* trigonal InGa<sub>3</sub>Sb<sub>4</sub> (P3m1): PBEsol+D3(BJ) volume 28.9 Å³/atom
* ScTe (P63mc): DFT (PBE) volume 34.0 Å³/atom; vs experimental value: ScTe (P63/mmc): volume = 24.71 Å³/atom (293 K, diffraction)
* orthorhombic bismuth trifluoride, -1.5% (001) biaxial strain: DFT (PBE) volume 14.8 Å³/atom; vs experimental value: unstrained BiF3 (Fm-3m): volume = 12.10 Å³/atom (295 K, diffraction)
* B2 MnPd (Pm-3m), +1% uniaxial strain parallel to [001]: PET-OMat-S (machine-learned potential) volume 15.2 Å³/atom; vs experimental value: unstrained MnPd (Pm-3m): volume = 15.63 Å³/atom (diffraction)
* hcp Hf (P63/mmc), -0.75% biaxial strain in the (10-10) plane: DFT (PBEsol) volume 21.3 Å³/atom; vs experimental value: unstrained Hf (P63/mmc): volume = 22.35 Å³/atom (diffraction)
* WVS₂Se₂ (P6̄m2): PBE+D3(BJ) volume 18.3 Å³/atom
* monoclinic Nb<sub>2</sub>AsP (Cm): PET-OMAD-S (machine-learned potential) volume 16.4 Å³/atom
* selenospinel CuRh<sub>2</sub>Se<sub>4</sub>, at 15 GPa: r2SCAN meta-GGA volume 17.5 Å³/atom
* Ba2MgIrO6 (Fm-3m), at 10 GPa: DFT (PBE) (remark: not the ground state) volume 12.7 Å³/atom
* zinc-blende InSb (F-43m), +1.2% uniaxial strain along [111]: r2SCAN meta-GGA volume 35.5 Å³/atom; vs experimental value: unstrained InSb (F-43m): volume = 33.98 Å³/atom (diffraction)
* rock-salt NaCl (Fm-3m): MS2 volume 21.9 Å³/atom; vs experimental value: volume = 22.19 Å³/atom (diffraction)
* trigonal YGaAl<sub>2</sub>N<sub>4</sub> (P3m1), -3% uniaxial strain parallel to [0001]: DFT (PBE) volume 12.5 Å³/atom
* orthorhombic Fe<sub>5</sub>Ge<sub>2</sub>Si (Pbam): DFT (PBE) volume 11.6 Å³/atom
* rhombohedral Zn<sub>2</sub>InAl<sub>3</sub>O<sub>8</sub> (R-3m), at 4 GPa: DFT (PBE) volume 10.4 Å³/atom
* orthorhombic Pt<sub>2</sub>SiGe (Pmc2<sub>1</sub>), +0.75% uniaxial strain parallel to [100]: DFT (PBEsol) volume 15.6 Å³/atom
* TiSi2O6 (C222), -0.75% biaxial strain in the (001) plane: rigid-ion Morse (force field) volume 15.4 Å³/atom